Calculated properties

Crystal; Symmetry; Case; Theory; Result; expt.
Ga5Al2Sb7; #119; -; hybrid DFT (HSE06); calculated minimum direct band gap 1.038 eV; -
ZnIn2GeO6; #146; under uniaxial strain of -0.8% in the [0001] direction; GW (G0W0 from r²SCAN); calculated minimum direct band gap 3.517 eV; -
C10H8N2; #14; under uniaxial strain of +1% in the [001] direction; vdW-DF3-opt1; calculated minimum direct band gap 3.195 eV; -
niobium dioxide; #88; -; rSCAN; calculated minimum direct band gap 0.774 eV; -
Pb3Mg2Se5; #166; ε_biax = -1% in the (11-20) plane; DFT (r2SCAN); calculated minimum direct band gap 0.948 eV; -
LaClAt2; #160; -; rev-vdW-DF2; calculated minimum direct band gap 1.929 eV; -
tetragonal zircon BVO; -; +2.4% biaxial strain parallel to (001), zero out-of-plane strain; PBE0; calculated minimum direct band gap 4.753 eV; -
GeSi4; #119; -; hybrid DFT (HSE06); calculated minimum direct band gap 1.118 eV; -
tungsten disulphide; -; nanosheet, +1% equibiaxial in-plane strain; hybrid DFT (HSE06); calculated minimum direct band gap 2.105 eV; -
B3Al5As3P5; #160; -; hybrid DFT (HSE06); calculated minimum direct band gap 1.366 eV; -
C6H9FO4; #19; -; HSE06+D3(BJ); calculated minimum direct band gap 5.998 eV; -
α-tellurium dioxide; -; ε_biax = +2% in the (001) plane; DD-RSH-CAM; "calculated minimum direct band gap 4.774 eV; median of the optical transition energies 8.083 eV"; unstrained TeO2 (alpha-TeO2 (paratellurite), P41212): smallest direct gap = 3.79 eV (powder, diffuse reflectance spectroscopy)
CsAlS2; #15; under uniaxial strain of -2.25% in the [010] direction, other dimensions fixed; evGW0@r²SCAN; calculated minimum direct band gap 5.707 eV; -
In3GaTe2Se2; #160; ε_biax = -1.2% in the (0001) plane; PBEsol+D3(BJ); calculated minimum direct band gap 0.232 eV; -
Cu2ZnSiS4; Pc; -1.5% uniaxial strain along [100]; hybrid DFT (HSE06); calculated minimum direct band gap 3.175 eV; unstrained Cu2ZnSiS4 (wurtz-stannite, Pmn21): smallest direct gap = 3.32 eV (300 K)
CsKCu2C4; #123; ε_biax = +0.5% in the (001) plane; HSEsol; calculated minimum direct band gap 3.057 eV; -
Ti2PtNiSi2; #160; under uniaxial strain of -1.2% in the [11-20] direction; LAK; calculated minimum direct band gap 1.415 eV; -
RbNaZnSe2; C2/c; on the lattice of RbNaZnS2; hybrid DFT (HSE06); calculated minimum direct band gap 3.232 eV; -
CF4; Fdd2; -; GLLB-SC; calculated minimum direct band gap 15.97 eV; -
Ge2Sn3ZnO6; #99; at 0.5 gigapascals; EV93; calculated minimum direct band gap 1.310 eV; -
NbSI2; #5; cell parameters taken from NbSBr2; HSE06+D3; calculated minimum direct band gap 1.727 eV; -
Pb3Zn3S2Se4; #8; cell parameters taken from Cd3Zn3S2Se4; hybrid DFT (HSE06); calculated minimum direct band gap 2.101 eV; -
Ti3SnO8; P2; +1.5% uniaxial strain along [100], other dimensions held; DFT (PBEsol); calculated minimum direct band gap 2.492 eV; -
anatase-type ZrO2; I41/amd; -; HSE06@PBE; calculated minimum direct band gap 6.121 eV; ZrO2 (monoclinic, P21/c): smallest direct gap = 5.3 eV (electron energy loss spectroscopy)